Calculated properties

CuPt-type In$_{0.5}$Ga$_{0.5}$As | HSE06 | calculated least direct gap 0.50 eV [experiment: In0.5Ga0.5As (alloy, F-43m): band gap 0.75 eV]
GeScSe$_3$(0001) surface in R$\bar{3}$ | r2SCAN+rVV10 | surface energy 0.15 J/m2
ordered CaSn$_{0.5}$Si$_{0.5}$O$_2$I$_{0.5}$Br$_{0.5}$ in P$\bar{1}$ | r2SCAN+rVV10 | calculated band gap 3.82 eV
F$_6$MgPd in P$\bar{3}$1c | r²SCAN | volume 11.7 Å³/atom [experiment: F6MgPd (R-3): volume 12.06 Å³/atom (diffraction)]
Cu2Si2As3P in Cmm2 | r²SCAN | bulk modulus 88 GPa
Cs2Pd3Te4 in Fmmm, temperature: 300 | r²SCAN | lattice thermal conductivity in its best direction at 300 K by the Boltzmann equation in r2SCAN 1.02 W/(m K) | mean lattice thermal conductivity with one isotope of each element at 300 K by the Boltzmann equation in r2SCAN 0.74 W/(m K) | share of the heat-carrying phonons' scattering that is by four-phonon collisions at 300 K by the Boltzmann equation in r2SCAN 18.0 % | free path beyond which half of the heat is carried at 300 K by the Boltzmann equation in r2SCAN 12.0 nm | lattice thermal conductivity along a at 300 K by the Boltzmann equation in r2SCAN 1.02 W/(m K) | lattice thermal conductivity along b at 300 K by the Boltzmann equation in r2SCAN 0.94 W/(m K)
Ca$_3$LiMg$_3$Na$_2$PSb$_2$Te$_3$ in P31m | r²SCAN | volume 27.8 Å³/atom
KNbTe2 in P-6m2 | r2SCAN+rVV10 | bulk modulus 49 GPa
C$_3$HfNb$_2$(001) surface in P4/nmm | r²SCAN | work function 3.61 eV
indium monochloride in Cmcm | Meep, on r2SCAN with the gap of HSE06 | wire-grid extinction ratio at 193 nm 17.6 dB | wire-grid transmittance at 193 nm 27 %
F$_3$Li$_3$MgNiO$_2$(001) surface in P2/m | r²SCAN | surface energy 0.59 J/m2
CoGaV$_6$ in P4/mmm | r²SCAN | bulk modulus 122 GPa